Simulation summary

## δ-TaN
optB88-vdW results
atomic volume: 11 A^3/atom
observed: TaN (P6/mmm): volume 11.28 Å³/atom (diffraction)

## Ba2PH (space group P4/nmm)
HSE06 results
atomic volume: 27 A^3/atom

## manganese magnesium germanide (MnMgGe) (space group I4mm)
r²SCAN results
atomic volume: 17 A^3/atom
observed: MnMgGe (P4/nmm): volume 17.14 Å³/atom (diffraction)

## vanadium titanium silicide (V2Ti3Si4) (space group P2_1/c)
r²SCAN results
atomic volume: 14 A^3/atom

## Sr3Sb2O8 (space group R-3m)
r²SCAN results
atomic volume: 16 A^3/atom

## Hf3NbCN2 (space group Imm2)
PBEsol results
atomic volume: 13 A^3/atom

## C6H6IP (space group P2_1/m)
r²SCAN+D3(BJ)-ATM results
atomic volume: 14 A^3/atom

## barium zinc oxide (Ba2ZnO3) (space group Immm), uniaxial [100] strain of +2%
PET-OMat-S (machine-learned potential) results
atomic volume: 18 A^3/atom
observed: unstrained Ba2ZnO3 (C2/c): volume 17.36 Å³/atom (diffraction)

## W2Re2S7Se (space group P3m1), P = 2 GPa
rev-vdW-DF2 results
atomic volume: 17 A^3/atom

## CoNi7 intermetallic (space group Fm-3m)
r²SCAN results
atomic volume: 11 A^3/atom

## L12 TiPd3 (space group Pm-3m), -1% biaxial strain in the (111) plane
r²SCAN results
atomic volume: 15 A^3/atom
observed: unstrained TiPd3 (Pm-3m): volume 13.94 Å³/atom (diffraction)

## Ti6Nb3FeRu2 (space group Cmmm), -4.5% uniaxial strain along [100]
PBEsol results
atomic volume: 15 A^3/atom

## Ag2Al (space group Cmcm)
LDA results
atomic volume: 16 A^3/atom

## B2 CoGa, under biaxial strain of -1.5% in the (111) plane
PBEsol results
atomic volume: 11 A^3/atom
observed: unstrained CoGa (Pm-3m): volume 11.98 Å³/atom (diffraction)

## CIF3 (space group Cmc21), -0.75% biaxial strain in the (010) plane
HSE06+D3 results
atomic volume: 21 A^3/atom

## tin sulfide (Sn2S3) (space group R-3m)
r²SCAN+rVV10 results
remark: doubtful: it relaxed to a cell whose proportions differ from the given one's by over 8%
atomic volume: 25 A^3/atom
observed: Sn2S3 (Pnma): volume 23.28 Å³/atom (diffraction)

## MgCd2Te3 (space group C2)
r²SCAN results
atomic volume: 31 A^3/atom

## MgCdCu2O4 (space group Cmmm)
PET-OMat-S (machine-learned potential) results
atomic volume: 11 A^3/atom

## Mg5PdIn (space group P4/mmm)
r²SCAN results
atomic volume: 21 A^3/atom

## Ga4GeSb2Se (space group I-42m)
LDA results
atomic volume: 25 A^3/atom

## VRuCoPt intermetallic (space group Pmmm)
PET-OMat-S (machine-learned potential) results
atomic volume: 13 A^3/atom

## Fe7Pd intermetallic (space group I4/mmm)
SevenNet-0 (machine-learned potential) results
atomic volume: 12 A^3/atom

## silver indium aluminum selenide (Ag3InAl2Se6) (space group I-4), P = 2 GPa
PBEsol results
atomic volume: 24 A^3/atom

## Ca2TiSnPN3 (space group Pm), under biaxial strain of +1.2% in the (001) plane
PET-OMAD-S (machine-learned potential) results
atomic volume: 15 A^3/atom